Simulation summary

LDA run on Nb5MoCo4 in P4/mmm, -1% biaxial strain in the (001) plane finished: calculated band gap = 0.00 eV
BEEF-vdW run on MgVRh4Ga2 in P4/mmm finished: volume = 14.3 Å³ per atom
rSCAN run on MgHg2ZnTe4 in Pmm2, #25, -3% uniaxial strain along [001] finished: calculated band gap = 0.85 eV
optB88-vdW run on LuSe5 in Cmcm, -1.5% biaxial strain in the (010) plane finished: calculated band gap = 0.00 eV
r²SCAN+SOC run on full-Heusler Co2FeAl finished: DOS near EF (about ±0.2 eV) = 0.258 states/eV per atom, largest atomic spin magnetic moment = 2.898 Bohr magnetons, maximum absolute m_orb over all atomic sites = 0.039 Bohr magnetons [measured: CoFe0.5Al0.5 (Pm-3m): ordered moment = 2.68 μB (film, 10 nm, for Fe, 300 K, XMCD sum rules)]
sX-LDA run on LiAgIn2Se4 in Aem2, #39 finished: calculated band gap = 0.46 eV
MACE-MPA-0 (machine-learned potential) run on HfTaV2O6 in R3 (remark: not the ground state) finished: shear modulus (VRH average) = 51.94 GPa, Young's modulus (Voigt–Reuss–Hill average) = 142.3 GPa, C11 = 255.6 GPa, C12 = 155.0 GPa, C13 = 156.1 GPa, C33 = 205.1 GPa
PBEsol run on MnPd2In in Fm-3m finished: DOS near EF (about ±0.2 eV) = 0.474 states/eV per atom, ⟨vF⟩ = 7.042 10⁵ m/s, spin polarisation near the Fermi level = -22.24 %, largest atomic spin magnetic moment = 3.867 Bohr magnetons, E_MAE (easy axis > 0) = 0.000 meV/atom, MAE density (easy axis if positive) = 0.000 MJ/m³ [measured: ordered moment = 4.3 μB (cubic, for Mn, 4.2 K)]
MEAM (force field) run on Cr2Mn in C2/m, #12, +1.5% biaxial strain in the (010) plane finished: strain-induced change in total energy = 4.189 meV/atom, ⟨σ∥⟩ (tension positive) = 3.502 GPa
HSE06 run on Ta4IrMg3 in Pmmm finished: volume = 17.5 Å³ per atom
PET-OMat-S (machine-learned potential) run on PdNiAuIn in Pmmm finished: volume = 16.0 Å³ per atom
r²SCAN0 run on In6GaP7 in R3, #146 finished: calculated band gap = 2.44 eV
r²SCAN run on CdSn2S3 in Cmcm finished: DOS near EF (about ±0.4 eV) = 0.065 states/eV per atom
r²SCAN run on wurtzite CdS in P6_3mc, #186 finished: volume = 25.5 Å³ per atom [measured: volume = 25.12 Å³/atom (diffraction)]
PBEsol run on Cr4Cd2CAs in P-3m1, #164 (remark: not the ground state; doubtful) finished: incompressibility = 164 GPa
vdW-DF3-opt1 run on V2MoGe2 in P4/mbm, #127, +1% biaxial strain in the (110) plane finished: DOS near EF (about ±0.2 eV) = 0.923 states/eV per atom
PBEsol run on RbBaCl3 in R-3 finished: volume = 38.2 Å³ per atom
rigid-ion Morse (force field) run on Li10Zn4O9 in P4_2/nmc, #137, +1.5% biaxial strain in the (001) plane, other dimensions held finished: strain-induced change in total energy = 3.611 meV/atom, ⟨σ∥⟩ (tension positive) = 3.861 GPa
PBEsol run on Y12TlSn3 in P4/mmm finished: calculated band gap = 0.00 eV
HISS run on Ta2In3 in P4/m, #83 finished: volume = 19.7 Å³ per atom
HSEsol run on Pt5S5O3 in Cm finished: calculated band gap = 1.01 eV
PET-OMat-S (machine-learned potential) run on NiAu5 in C2/m, #12 finished: softest optical mode frequency at q = 0 (negative if unstable) = 43.34 cm⁻¹
EAM (force field) run on PtPd2Cu6 in C2/m, #12 finished: volume = 12.6 Å³ per atom
EAM (force field) run on Ti5Mo4Cu in P4/mmm, #123 finished: softest optical mode frequency at q = 0 (negative if unstable) = 70.95 cm⁻¹